DFT results

Al5N4As (space group I-4)
functional: GGA-PBEsol
remark: without LO-TO splitting
top optical phonon: 664 cm⁻¹

tetragonal AgI₆Rb₂Sb (space group P4/mmm)
functional: PBE+D3(BJ)
remark: doubtful: it includes the strain energy of another functional's geometry
energy of formation: -1.00 eV per atom

tetragonal FeO₆PbZr₂ (space group P4/mmm), lattice fixed to that of PbCaZr₂O₆
functional: GGA-PBEsol
mean distance to the nearest neighbour: 2.213 Å
mean distance from the Fe site to its 12 nearest neighbours: 2.865 Å

hexagonal Mg₂O₈Zr₃ (space group P6₃mc)
functional: PBE0
calculated smallest direct gap: 6.508 eV

rhombohedral LiNiSeTe (space group R3m), under an applied pressure of 12 GPa
functional: PET-OMat-S (machine-learned potential)
volume: 16.1 Å³ per atom

trigonal BrCl₃Mg₂ (space group P3m1)
functional: LDA
remark: without LO-TO splitting
top optical phonon: 397 cm⁻¹

rhombohedral C₂HfTa (space group R3̄m)
functional: vdW-DF-cx
lowest optical phonon at the zone centre (negative if imaginary): 127.0 cm⁻¹

GeBiSbTe4, sheet, +3% biaxial strain in its plane
functional: PET-MAD-S 1.6 (machine-learned potential)
energy relative to the unstrained cell: 11.03 meV/atom
mean in-plane stress, positive in tension: 2.455 N/m

monoclinic GeSi₃W₂ (space group Cm), (001)-plane biaxial strain: -1.2%
functional: MACE-MPA-0 (machine-learned potential)
volume: 13.7 Å³ per atom

8H-zinc sulfide (space group P6₃mc), (0001)-plane biaxial strain: +1.6%
functional: HSE06@PBE
calculated smallest direct gap: 3.138 eV
observed: unstrained ZnS (8H, P63mc): band gap 3.83 eV

monoclinic CdMgO₆Zn₄ (space group P2/m), (001)-plane biaxial strain: -0.8%
functional: GGA-PBE
energy relative to the unstrained cell: 1.428 meV/atom
mean in-plane stress, positive in tension: -2.659 GPa

monoclinic Hf₂S₆Ti (space group C2/m)
functional: rev-vdW-DF2
lattice constant a: 13.07 Å
lattice constant b: 3.547 Å
lattice constant c: 8.425 Å
density: 5.262 g/cm³
mean distance to the nearest neighbour: 2.480 Å
β of the conventional cell: 105.3 °

trigonal CuInS₂ (copper indium sulfide) (space group P3m1)
functional: MS2
remark: doubtful: it includes the strain energy of another functional's geometry
energy of formation: -0.40 eV per atom
observed: CuInS2 (I-42d): formation enthalpy -222 kJ/mol, or -0.574 eV per atom (give or take 0.034, from 902 to 1,110 K, by Knudsen-cell mass spectrometry)

PtS2 (space group P63mc)
functional: HSE
calculated band gap: 1.23 eV
observed: PtS2 (P-3m1): band gap 0.95 eV (layer-type structure)

hexagonal BBa₃O₇P (space group P6₃mc)
functional: SevenNet-0 (machine-learned potential)
energy of formation: -2.87 eV per atom

rhombohedral HgMgSeTe (space group R3m), under uniaxial strain of -4.5% in the [11̄00] direction
functional: GGA-PBEsol
lattice constant a: 4.316 Å
lattice constant c: 21.65 Å
density: 5.961 g/cm³
mean distance to the nearest neighbour: 2.655 Å
shortest distance from Mg to its first shell of neighbours: 2.596 Å
longest distance from Mg to its first shell of neighbours: 2.810 Å

HfZrTe2Se2, sheet
functional: PW91
remark: doubtful
work function: 4.91 eV

anti-NiAs-type niobium nitride, uniaxial ε_[0001] = +2.4%, ε⊥ = 0
functional: PET-MAD-S 1.6 (machine-learned potential)
energy relative to the unstrained cell: 11.26 meV/atom
uniaxial stress, positive in tension: 14.26 GPa

monoclinic GeIr₃PdSi₃ (space group Pm)
functional: SevenNet-l3i5 (machine-learned potential)
volume: 15.0 Å³ per atom

orthorhombic FeLi₂O₈V₃ (space group Cmc2₁)
functional: PBE+U
volume: 10.4 Å³ per atom

rhombohedral TiZnZr₂ (space group R3̄m)
functional: SevenNet-l3i5 (machine-learned potential)
elastic constant C11: 123.1 GPa
elastic constant C12: 90.32 GPa
elastic constant C13: 80.81 GPa
elastic constant C33: 132.8 GPa
elastic constant C44: 7.05 GPa
highest zone-centre vibration of the computed cell: 190.3 cm⁻¹

monoclinic LaScO₃ (lanthanum scandate) (space group C2/m), under an applied pressure of 3 GPa
functional: LDA
remark: doubtful
mean electron mass: 2.56 electron masses

hexagonal Al₄SSe₃ (space group P6̄m2)
functional: PBE+D3(BJ)
hole mass (harmonic mean over directions): 0.473 m_e

monoclinic As₂Ga₄PSb (space group Cm)
functional: rSCAN
mean electron mass: 0.07 electron masses